DFT results

compound  symmetry  system  method  remark  result  observed
TiZr2Pb3O9  #6  (010) in-plane biaxial strain of +0.8%  DFT-r2SCAN  -  volume 14.2 Å³/atom  -
Pt2Mn3Fe5  #166  -  DFT-PBE  -  density 10.85 g/cm³; mean distance to the nearest neighbour 2.476 Å; lattice constant a 4.163 Å; lattice constant c 25.53 Å; mean distance from the Mn site to its 8 nearest neighbours 2.524 Å  -
CuPbO2  #99  -  DFT (LDA)  -  formation energy -0.90 eV/atom  -
Al2SrSi2  #164  -  PET-OMat-S (machine-learned potential)  -  volume 22.9 Å³/atom  -
Ga2In3P4As  #160  -  DFT (LDA)  -  mean electron effective mass 0.06 m_e  -
Sn2GeSi  #160  -  DFT-PBEsol  -  volume 29.0 Å³/atom  -
CsSnBr3  Pm-3m  on the lattice of CsSnI3  PET-OMat-S (machine-learned potential)  -  longitudinal speed of sound in a polycrystal 2.030 km/s; transverse speed of sound in a polycrystal 1.246 km/s; elastic Debye temperature 111.2 K  -
Tl2LiFeF6  P-3m1  -  HSEsol  -  calculated band gap 4.31 eV  -
CrI3  R-3  -  DFT (LDA)  -  largest spin moment on one atom 3.429 μB  ordered moment 3 μB (for Cr, 4 K, neutron powder diffraction)
Ge2BiSb3S8  R3m  -  DFT (LDA)  -  volume 22.0 Å³/atom  -
Sn2PbSrO6  #121  -  RPBE  doubtful: it includes the strain energy of another functional's geometry  formation energy -1.59 eV/atom  -
Al8Cu3Ru  #5  -  DFT-PBE  -  density of states within about 0.4 eV of the Fermi level 0.392 states/eV per atom  -
Nb2YLaO8  #5  +3.38% shear, axes [001] and [010]  DFT-PBE  -  energy relative to the unstrained cell 1.432 meV/atom; shear stress 1.013 GPa  -
AlGa2N3  #8  (100) in-plane biaxial strain of +3%  DFT-PBEsol  -  longest distance from Ga to its first shell of neighbours 1.986 Å; strain normal to the (100) plane -2.183 %  -
MoS2  -  sheet  DFT-PBEsol  -  mean distance to the nearest neighbour 2.392 Å; height between the outermost atoms 3.119 Å; lattice constant a 3.141 Å; mean distance from the S site to its 3 nearest neighbours 2.392 Å  -
Ru2SrPbO6  #99  -  DFT-r2SCAN  -  net magnetic moment 0.42 μB/atom  -
AuLi3O3  #136  -  SevenNet-0 (machine-learned potential)  -  volume 11.1 Å³/atom  volume 10.60 Å³/atom (diffraction)
PbCsCl3  #160  (0001) in-plane biaxial strain of -0.5%  DFT-r2SCAN  -  calculated band gap 2.30 eV  -
Ti3Ni4  R-3  -  MEAM (force field)  -  volume 12.7 Å³/atom  volume 13.23 Å³/atom (diffraction)
NiO  Fm-3m  -1.6% biaxial strain in the (110) plane  DFT-PBEsol  not the ground state  calculated band gap 0.00 eV  unstrained NiO (Fm-3m): band gap 3.6 eV (direct)
AlBP2  #164  -  r2SCAN+rVV10  -  lattice constant a 3.194 Å; lattice constant c 12.50 Å; density 2.999 g/cm³; mean distance to the nearest neighbour 2.183 Å  -
double perovskite TiLa2MgO6  -  +3% [100] uniaxial strain  mBJ  -  calculated band gap 3.88 eV  -
Sn3N4  #220  -  MACE-MPA-0 (machine-learned potential)  without LO-TO splitting  highest zone-center phonon frequency 655 cm-1  -
Ge2BiSb3Te8  #8  -1.5% [010] uniaxial strain  DFT-PBEsol  -  energy relative to the unstrained cell 0.625 meV/atom; uniaxial stress, positive in tension -0.456 GPa  -
monoclinic HfO2  -  -  DFT-PBE  -  static dielectric constant 18.7  static permittivity 17 (monoclinic)
ZrHfO4  #88  (001) in-plane biaxial strain of +3%  DFT-r2SCAN  -  mean electron effective mass 0.87 m_e  -
TaMoAs2I2  Cm  +2% uniaxial strain along [010]  PBE+D3(BJ)  -  energy relative to the unstrained cell 3.421 meV/atom; uniaxial stress, positive in tension 2.445 GPa  -
Hg2Cd2S3Se  #156  -  Stillinger-Weber (force field)  -  shear modulus (Hill average) 29.71 GPa; Young's modulus (Hill average) 76.84 GPa; elastic constant C11 104.5 GPa; elastic constant C12 43.18 GPa; elastic constant C13 38.60 GPa; elastic constant C33 107.7 GPa  -
Zr3HfS8  #115  -  SevenNet-0 (machine-learned potential)  -  shear modulus (Hill average) 19.03 GPa; Young's modulus (Hill average) 54.14 GPa; elastic constant C11 156.3 GPa; elastic constant C12 133.6 GPa; elastic constant C13 79.83 GPa; elastic constant C33 156.1 GPa  -
TiHfS4  #7  -  DFT-PBEsol  -  lattice constant a 5.883 Å; lattice constant b 6.185 Å; lattice constant c 5.933 Å; density 5.455 g/cm³; mean distance to the nearest neighbour 2.432 Å; β of the conventional cell 90.87 °  -
V3Ti3GeSi2  #189  -  DFT-PBEsol  -  density of states within about 0.2 eV of the Fermi level 1.024 states/eV per atom; spin polarisation near the Fermi level 40.40 %; largest spin moment on one atom 0.484 μB  -
SiO2  #141  -  DFT-PBE  doubtful: it includes the strain energy of another functional's geometry  formation energy -2.55 eV/atom  SiO2 (α-tridymite): formation enthalpy -909.06 kJ/mol, or -3.1406 eV/atom (298 K)